{"compound": "CaSi5P5F2", "space_group": "P-3m1", "method": "r2SCAN+rVV10", "bulk modulus B [GPa]": 43}
{"compound": "NaTiO(AsO4)", "space_group": "P21/c", "method": "r²SCAN", "crystallographic density Dx [g/cc]": 3.89, "signed distance to the hull of all other phases (positive above) [meV/atom]": -32, "cohesive energy (E_coh) [eV/atom]": 5.17}
{"compound": "ZnInTe2Br", "space_group": "I-42d", "method": "r2SCAN+rVV10", "crystallographic density Dx [g/cc]": 5.32, "signed distance to the hull of all other phases (positive above) [meV/atom]": -2, "cohesive energy (E_coh) [eV/atom]": 2.80}
{"compound": "KCuFe2S4", "space_group": "P2", "method": "r²SCAN", "E_form [eV/atom]": -0.78}
{"compound": "KMgBi", "space_group": "P4/nmm", "method": "HSE", "computed Eg^dir [eV]": 0.98, "observed": "band gap = 0.02 eV (single crystal, 5.2 K, scanning tunnelling spectroscopy)"}
{"compound": "TiTaB4", "space_group": "P6/mmm", "method": "GGA-PBE", "crystallographic density Dx [g/cc]": 8.48, "signed distance to the hull of all other phases (positive above) [meV/atom]": -32, "cohesive energy (E_coh) [eV/atom]": 7.29, "DOS(EF) [per eV per atom]": 0.24}
{"compound": "VRhGe", "space_group": "Pnma", "method": "r²SCAN", "crystallographic density Dx [g/cc]": 8.59, "signed distance to the hull of all other phases (positive above) [meV/atom]": -25, "cohesive energy (E_coh) [eV/atom]": 5.19, "DOS(EF) [per eV per atom]": 0.77}
{"compound": "Rb2PbO3", "space_group": "Cmc21", "method": "r²SCAN", "net magnetization [μB per atom]": 0.00}
{"compound": "ilmenite-type MnGeO3", "method": "r2SCAN+U", "E_form [eV/atom]": -2.00}
{"compound": "Li9Ni2O4F5", "space_group": "Immm", "method": "HSE", "computed energy gap [eV]": 4.03}
{"compound": "Ir2Pt5B", "space_group": "P-6m2", "method": "r²SCAN", "net magnetization [μB per atom]": 0.06}
{"compound": "L21 ScCu2In(110) surface", "method": "r²SCAN", "vacuum work function [eV]": 4.06}
{"compound": "MgAu3Ga2", "space_group": "P-3m1", "method": "GGA-PBE", "net magnetization [μB per atom]": 0.00}
{"compound": "Na11Bi4", "space_group": "P-43m", "method": "r²SCAN", "volume [Å³ per atom]": 29.7}
{"compound": "Li7MgSi2", "space_group": "P21/m", "method": "GGA-PBE", "crystallographic density Dx [g/cc]": 1.36, "signed distance to the hull of all other phases (positive above) [meV/atom]": 41, "cohesive energy (E_coh) [eV/atom]": 2.39, "DOS(EF) [per eV per atom]": 0.23}
{"compound": "BaCaP2S6", "space_group": "Pc", "method": "GGA-PBE", "crystallographic density Dx [g/cc]": 2.87, "signed distance to the hull of all other phases (positive above) [meV/atom]": 12, "cohesive energy (E_coh) [eV/atom]": 4.03}